Simulation summary

## TeI4 [I41/amd]
r2SCAN+D4 results
a-axis length: 17.071 Å
unit-cell edge length c: 11.907 Å
experiment: a = 16.12, c = 11.2 Å (tetragonal, X-ray diffraction)

## rock-salt BaS [Fm-3m]
vdW-DF-cx results
average volume per atom: 31.9 Å³/atom
experiment: volume 32.58 Å³/atom (diffraction)

## tetragonal BMn$_2$
r2SCAN+rVV10 results
spin magnetic moment μ$_S$ on the manganese atom: 2.58 Bohr magnetons
spin magnetic moment μ$_S$ on the boron atom: 0.01 Bohr magnetons

## CaMgSi [Pnma, orthorhombic]
r2SCAN0 results
Debye temp.: 522 K

## LiCa3OsO6 [R-3c]
MS2 results
calculated smallest valence-to-conduction band separation at the same k-point: 1.11 eV

## seligmannite (AsCuPbS$_3$)
r2SCAN0 results
remark: of the electrons alone, at long wavelengths
RI: 2.62
birefringence: 0.137

## CdCuO$_6$Se$_2$ [P2$_1$/c, monoclinic]
BEEF-vdW results
calculated electronic band gap: 1.03 eV

## Cl$_2$Cr [Pnnm, orthorhombic]
BEEF-vdW results
remark: in its own antiferromagnetic order
magnetization M: 0.00 μB per atom

## mohite (Cu$_2$S$_3$Sn)
OFR2 results
formation energy: -0.37 eV per atom
experiment: formation enthalpy -264 kJ/mol (from its formation enthalpy from sulphides)

## I$_6$TeTl$_2$ [P2$_1$/c, monoclinic]
OFR2 results
calculated electronic band gap: 1.56 eV
experiment: optical gap 1.47 eV (optical)

## brannerite-type MgO$_6$V$_2$
RPBE results
remark: it relaxed far from the starting structure
a-axis length: 10.421 Å
lattice parameter b: 3.158 Å
unit-cell edge length c: 9.754 Å
lattice parameter β: 108.83 degrees
experiment: a = 9.279, b = 3.502, c = 6.731 Å (powder, X-ray diffraction, on the paper's own axes)

## B2 CoHf
vdW-DF-cx results
a-axis length: 3.112 Å
experiment: a = 3.165 Å (primitive cubic, powder, mechanically alloyed)

## half-Heusler CdLiP
revPBE+D3 results
a-axis length: 5.969 Å
experiment: a = 6.087 Å (MgAgAs type)

## Bi$_2$O$_5$Sr$_2$ [Pnma, orthorhombic]
PBE+D3 results
a-axis length: 14.325 Å
lattice parameter b: 6.195 Å
unit-cell edge length c: 7.647 Å
experiment: a = 14.307 Å (powder XRD, on the paper's own axes)

## orthorhombic K$_3$S$_4$Sb
vdW-DF3-opt2 results
formation energy: -0.95 eV per atom

## ZnTe [F-43m]
rVV10 results
longitudinal sound speed c$_l$: 3.67 km/s
shear-wave speed: 1.99 km/s
Debye temp.: 211 K
experiment: longitudinal speed of sound 3.8 km/s (298 K), Debye temperature 220 K (from elastic constants, from measured elastic constants)

## perovskite FeO$_3$Yb
r2SCAN+D3 results
a-axis length: 5.551 Å
lattice parameter b: 7.511 Å
unit-cell edge length c: 5.205 Å
experiment: a = 5.557, b = 7.57, c = 5.233 Å (diffraction, on the paper's own axes)

## Eu2O2(SO4) [C2/c]
optB86b-vdW results
calculated electronic band gap: 0.00 eV

## AsRb$_3$S$_{11}$Ta$_2$ [Cc, monoclinic]
HSE06, corrected for spin-orbit coupling results
calculated smallest valence-to-conduction band separation at the same k-point: 2.89 eV
experiment: optical gap 2.21 eV (powder, electronic absorption spectroscopy)

## fluorite O$_2$Th
HSE06+D3 results
a-axis length: 5.543 Å
experiment: a = 5.597 Å (cubic)

## α-H$_2$Mg, on the r2SCAN structure
an optimally tuned hybrid results
calculated smallest valence-to-conduction band separation at the same k-point: 7.32 eV

## coloradoite (HgTe)
LAK results
a-axis length: 6.718 Å
experiment: a = 6.46 Å (sphalerite, 298 K)

## S$_3$Ti [P2$_1$/m, monoclinic]
DFT (r2SCAN) results
calculated electronic band gap: 0.49 eV
experiment: band gap 1.3 eV

## LaRu4P12 [Im-3]
r2SCAN+D4 results
formation energy: -0.80 eV per atom

## bismuthinite (Bi$_2$S$_3$) [Pnma, orthorhombic]
DFT (LDA) results
elastic stiffness constant C$_{33}$: 78.1 GPa
elastic stiffness constant C$_{44}$: 36.8 GPa
elastic stiffness constant C$_{66}$: 14.9 GPa

## HoPO4 [I41/amd]
DFT (r2SCAN) results
remark: the highest of several in any direction
LO phonon frequency at Γ: 1189 1/cm

## Y5Si3 [P63/mcm]
r2SCAN+rVV10 results
cohesive energy (E$_c$): 5.32 eV per atom

## As$_2$In$_2$Sr [P6$_3$/mmc, hexagonal]
RPBE results
B$_0$: 38 GPa

## B2 AlRu
PBE0 results
a-axis length: 2.972 Å
experiment: a = 2.992 Å (quoted from Fleischer et al.)

## hexagonal B$_2$Re
BLYP results
longitudinal sound speed c$_l$: 7.26 km/s
shear-wave speed: 4.52 km/s
Debye temp.: 697 K
experiment: Debye temperature 731 K (hexagonal B2Re type, 295 K, from elastic constants, resonant ultrasound spectroscopy)

## YB6 [Pm-3m]
DFT (LDA) results
B$_0$: 186 GPa
experiment: bulk modulus 165.9 GPa (cubic CaB6-type, 300 K, synchrotron X-ray diffraction in diamond anvil cell)

## rock-salt SnTe, on the r2SCAN structure
PBE0 results
calculated electronic band gap: 0.73 eV
experiment: band gap 0.3 eV (rock-salt, 0 K, direct)